Task: estimate the r2SCAN+rVV10 result for Zr₂Se₃I (space group P2₁/m, #11).
Answer: volume per atom 27.5 Å³ per atom

As measured, NaAlF4 (Cmcm) has a volume of 11.84 Å³/atom (diffraction).
Q: What does r2SCAN meta-GGA give for NaAlF4 (space group P4/mbm)?
A: The volume per atom is 12.2 Å³ per atom.

Q: What does DFT (PBE) give for CdI2-type YbI₂ (space group P3̄m1, #164)?
A: The volume per atom is 46.1 Å³ per atom.

Q: What does r2SCAN meta-GGA give for MgSe (space group P4₂/mnm, #136)?
A: The volume per atom is 27.4 Å³ per atom.

Task: estimate the r2SCAN+rVV10 result for Rb₂(OH)₂·H₂O (space group Cm, #8).
Answer: volume per atom 12.7 Å³ per atom

Task: estimate the r2SCAN meta-GGA result for Pb₂ScOsO₆ (space group C2/m, #12).
Answer: volume per atom 13.0 Å³ per atom

Task: estimate the r2SCAN meta-GGA result for FeAl₂B₂ (space group Fmmm, #69).
Answer: volume per atom 10.7 Å³ per atom

Task: estimate the r2SCAN+rVV10 result for Tl₅BrF₄ (space group P4, #75).
Answer: volume per atom 22.7 Å³ per atom

Q: What does r2SCAN meta-GGA give for Be₃Hf₂O₇ (space group P4̄2₁m, #113)?
A: The volume per atom is 9.1 Å³ per atom.

Task: estimate the r2SCAN meta-GGA result for Li3MnN2 (space group Ibam).
Answer: volume per atom 9.2 Å³ per atom

Measurements on Ba2YBiO6 (Fm-3m) find a volume of 15.73 Å³/atom (diffraction).
Q: What does r2SCAN meta-GGA give for double perovskite Ba₂YBiO₆ (space group Fm3̄m, #225)?
A: The volume per atom is 15.9 Å³ per atom.

Q: What does DFT (PBE) give for RbHgOBr (space group Pmma)?
A: The volume per atom is 34.1 Å³ per atom.

Task: estimate the r2SCAN+rVV10 result for Cs₂GeAs₂ (space group Ibam, #72).
Answer: volume per atom 36.2 Å³ per atom

Experiment gives Na3SbS4 (P-421c) a volume of 23.39 Å³/atom (diffraction).
Q: What does r2SCAN meta-GGA give for Na₃SbS₄ (space group I4̄2m, #121)?
A: The volume per atom is 28.7 Å³ per atom.

Q: What does r2SCAN meta-GGA give for BaMg3SiN4 (space group P-1)?
A: The volume per atom is 13.4 Å³ per atom.

Task: estimate the r2SCAN+rVV10 result for Cd(OH)₂·4H₂O (space group P1, #1).
Answer: volume per atom 8.1 Å³ per atom

Task: estimate the r2SCAN meta-GGA result for ThMnSb₂ (space group P4/nmm, #129).
Answer: volume per atom 25.3 Å³ per atom

Q: What does r2SCAN meta-GGA give for CsPaF6 (space group R-3)?
A: The volume per atom is 19.3 Å³ per atom.

Task: estimate the r2SCAN meta-GGA result for LuNi₂As₂ (space group I4/mmm, #139).
Answer: volume per atom 15.4 Å³ per atom

Q: What does r2SCAN meta-GGA give for Fe(OH)₂F (space group Cc, #9)?
A: The volume per atom is 8.9 Å³ per atom.

Q: What does r2SCAN meta-GGA give for SrLaRu4As4 (space group P4/mmm)?
A: The volume per atom is 19.5 Å³ per atom.

Task: estimate the r2SCAN+rVV10 result for Li2Sn(OH)6 (space group P-3).
Answer: volume per atom 7.7 Å³ per atom

Q: What does r2SCAN+D4 give for S₃Cl (space group C2/m, #12)?
A: The volume per atom is 26.6 Å³ per atom.

Task: estimate the r2SCAN meta-GGA result for Ca₂ReTcO₆ (space group P1̄, #2).
Answer: volume per atom 11.6 Å³ per atom

Task: estimate the r2SCAN+U result for FeRuSb2O8 (space group Imm2).
Answer: volume per atom 11.2 Å³ per atom

Q: What does r2SCAN meta-GGA give for CaFeAs (space group Pnma, #62)?
A: The volume per atom is 19.7 Å³ per atom.

Task: estimate the r2SCAN+rVV10 result for CsAgC₂ (space group P4₂/mmc, #131).
Answer: volume per atom 28.9 Å³ per atom

Q: What does r2SCAN+U give for LiLaVO₄ (space group P4/nmm, #129)?
A: The volume per atom is 11.7 Å³ per atom.

When PtTe (R-3m) is measured, the volume is 22.65 Å³/atom (diffraction).
Q: What does r2SCAN+rVV10 give for PtTe (space group R3̄m, #166)?
A: The volume per atom is 24.3 Å³ per atom.

Q: What does r2SCAN+rVV10 give for Na₂Be₄SiP₂ (space group I4/mmm, #139)?
A: The volume per atom is 14.5 Å³ per atom.

Q: What does DFT (PBE) give for BeC₄O (space group P3m1, #156)?
A: The volume per atom is 6.2 Å³ per atom.

Q: What does HSE06 hybrid DFT give for AlTiTaO₆ (space group P4₂nm, #102)?
A: The volume per atom is 10.3 Å³ per atom.